We ran PBEsol on Ti2ZrPb3O9 (space group Pmm2) (+1% biaxial strain in the (001) plane) and found that its volume is 13.4 Å³/atom.
When V2W2CN3 (space group Pmm2) (+2% biaxial strain in the (001) plane) is calculated with PBEsol, the longest distance from W to its first shell of neighbours is 2.176 Å and the strain normal to the (001) plane is -1.080 %.
We ran HSE06@PBE on HfZr3O8 (space group Amm2) (+1.5% biaxial strain in the (001) plane) and found that its theoretical smallest direct gap is 5.981 eV.
When h-boron nitride is calculated with r2SCAN, the mean electron effective mass is 0.55 m_e.
When TiHf3C4 (space group Pmmm) (+2% biaxial strain in the (001) plane, other dimensions held) is calculated with PBE, the theoretical band gap is 0.00 eV.
In the lab, unstrained VNaO2 (C2/m) shows an ordered moment of 0.98 μB (powder, for V). When VNaO2 (space group C2/m) (+2.4% biaxial strain in the (100) plane) is calculated with r2SCAN+rVV10, the density of states within about 0.4 eV of the Fermi level is 0.450 states/eV per atom, the largest spin moment on one atom is 1.748 μB, the energy relative to the unstrained cell is 10.02 meV/atom and the mean in-plane stress, positive in tension is 6.195 GPa.
We ran PBEsol on Co3PtSi4 (space group Amm2) and found that its net magnetic moment is 0.16 μB/atom.
We ran PBE on a sheet of V2Se3Te (on the lattice of Mo2Se3Te) and found that its net magnetic moment is 0.33 μB/atom.
We ran LDA on PdZrS4 (space group P2/m) and found that its volume is 18.7 Å³/atom.
We ran Stillinger-Weber (force field) on HgCd3Te4 (space group Cm) (-1% biaxial strain in the (010) plane) and found that its energy relative to the unstrained cell is 1.590 meV/atom and its mean in-plane stress, positive in tension is -0.744 GPa.
We ran PET-OMAD-S (machine-learned potential) on SnGeN2 (space group Ima2) (-1.5% biaxial strain in the (001) plane) and found that its energy relative to the unstrained cell is 4.729 meV/atom and its mean in-plane stress, positive in tension is -3.734 GPa.
We ran PBE on Al2CoTi (space group Fm-3m) (at 4.5 GPa) (remark: doubtful) and found that its net magnetic moment is 0.00 μB/atom.